First-principles data

At the DFT (r2SCAN) level, HfZrCu (C2/m) shows a magnetic moment of 0.0 μ_B/atom.
At the r2SCAN+U level, CoO2 (Pnnm) shows a B0 of 247 GPa.
According to r2SCANh, Tl₂CdTe₂ (Ibam) has a magnetic moment of 0.0 μ_B/atom.
At the r2SCAN+rVV10 level, Bi₂SnTe₄ (R3̄m) shows a B0 of 34 GPa. In the lab, it shows a bulk modulus of 35 GPa (synchrotron powder XRD in a diamond anvil cell).
At the strained cells' stresses (r2SCAN) level, LaY₃Rh₃PtSbTe₃ (Amm2) (temperature: 600, bands: hse06, carriers: holes, doping: 19) shows a longitudinal modulus CL as entered in AMSET of 156 GPa.
According to DFT (r2SCAN), Sc2Tc3Al (P63/mmc) has a modulus of rigidity (G) of 55 GPa and an E of 150 GPa.
According to hybrid DFT (HSE06), gahnite (ZnAl₂O₄) (temperature: 300) has a phonon thermal conductivity along c at 300 K from Boltzmann transport calculations with the HSE06 hybrid functional of 29.38 W/mK. In the lab, ZnAl2O4 (Fd-3m) shows a thermal conductivity of 27.3 W/(m K) (ceramic, 97.0% dense, xenon flash).
According to DFT (r2SCAN), low tridymite (SiO₂) (Cc) has a static relative permittivity of 4. Experiment gives SiO2 (phase not stated) a static permittivity of 3.9.